Simulation summary

Ba2ZnO2I2 (space group C2/m) by DFT (r2SCAN) → ΔH_f -2.2 eV/atom
TiVO3N (space group C2/m) by DFT (r2SCAN) → ΔH_f -2.3 eV/atom
Mn3Te4 (space group Fd-3m) by DFT (r2SCAN) → ΔH_f -0.5 eV/atom
SrBiCuTe3 (space group Cmcm) by r²SCAN+rVV10 → ΔH_f -0.8 eV/atom
rhombohedral lanthanum cobaltate (space group #160) by r²SCAN+U → ΔH_f -2.3 eV/atom; vs measured: LaCoO3 (R-3c): formation enthalpy = -1232 kJ/mol (powder, 298.15 K, acid solution calorimetry)
monoclinic LiBe(SO₄)F (space group #9) by DFT (r2SCAN) → ΔH_f -2.3 eV/atom
chalcopyrite lithium selenogallate by hybrid DFT (HSE06) → ΔH_f -1.0 eV/atom
TiNbOsB2 (space group Pnnm) by DFT (r2SCAN) → ΔH_f -0.8 eV/atom
tetragonal technetium(IV) fluoride (space group #121) by DFT (r2SCAN) → ΔH_f -2.4 eV/atom
CsZn4P3 (space group P4/mmm) by r²SCAN+rVV10 → ΔH_f -0.4 eV/atom
orthorhombic Na₂ScInBr₆ (space group #36) by r²SCAN+rVV10 → ΔH_f -1.6 eV/atom
Lu2NiCd (space group Fm-3m) by DFT (PBE) → ΔH_f -0.3 eV/atom